Computed values

Compound & Symmetry & System & expt. & Theory & Remark & Result \\
\hline
PbCdSTe & R3m & - & - & revPBE+U & - & hole conductivity effective mass (directional harmonic mean) 0.459 m0 \\
Li$_{2}$NbBiO$_{6}$ & R$\bar{3}$ & (0001) in-plane biaxial strain of +0.75% & - & DFT-PBE & - & hole conductivity effective mass (directional harmonic mean) 2.214 m0; E(ε) − E(0) 0.636 meV atom⁻¹; half-trace of the in-plane stress tensor (compression negative) 1.442 GPa \\
Bi$_{2}$PbHfO$_{6}$ & R$\bar{3}$ & 3 GPa & - & DFT-PBE & - & hole conductivity effective mass (directional harmonic mean) 1.401 m0 \\
rutile SnO2 & P42/mnm & -2% biaxial strain in the (001) plane & - & DFT-PBE & - & hole conductivity effective mass (directional harmonic mean) 1.430 m0; half-trace of the in-plane stress tensor (compression negative) -5.603 GPa \\
WMo$_{3}$SSe$_{7}$ & - & two-dimensional crystal & - & LAK & - & hole conductivity effective mass (directional harmonic mean) 0.545 m0 \\
ScSbSe2Te & R3m & +2.25% uniaxial strain along [1-100] & - & PBE+D3(BJ) & - & hole conductivity effective mass (directional harmonic mean) 0.465 m0; E(ε) − E(0) 2.671 meV atom⁻¹; σ (uniaxial, tension positive) 1.467 GPa \\
Sc2Ge2S5 & P-3m1 & - & - & DFT-r2SCAN & - & hole conductivity effective mass (directional harmonic mean) 0.378 m0 \\
Cs2PtI6 & Fm-3m & - & - & DFT-r2SCAN & doubtful & hole conductivity effective mass (directional harmonic mean) 0.917 m0 \\
GeBi$_{2}$Te$_{4}$ & R$\bar{3}$m & - & - & DFT-PBE & - & hole conductivity effective mass (directional harmonic mean) 0.082 m0 \\
Al$_{6}$PAs$_{5}$ & Cm & - & - & DFT (LDA) & - & hole conductivity effective mass (directional harmonic mean) 0.246 m0 \\
GeSi$_{5}$C$_{6}$ & P31m & (10$\bar{1}$0) in-plane biaxial strain of +0.5% & - & GFN1-xTB (tight binding) & - & hole conductivity effective mass (directional harmonic mean) 0.986 m0; E(ε) − E(0) 0.782 meV atom⁻¹; half-trace of the in-plane stress tensor (compression negative) 2.198 GPa \\
WS2 & P63/mmc & -0.75% uniaxial strain along [1-100] & WS2 (single-layer 2H, P63/mmc): hole mass 0.45 m_e (monolayer, doped, 85 K, ARPES) & PBE+D3(BJ) & - & hole conductivity effective mass (directional harmonic mean) 0.644 m0; E(ε) − E(0) 0.768 meV atom⁻¹; σ (uniaxial, tension positive) -1.817 GPa \\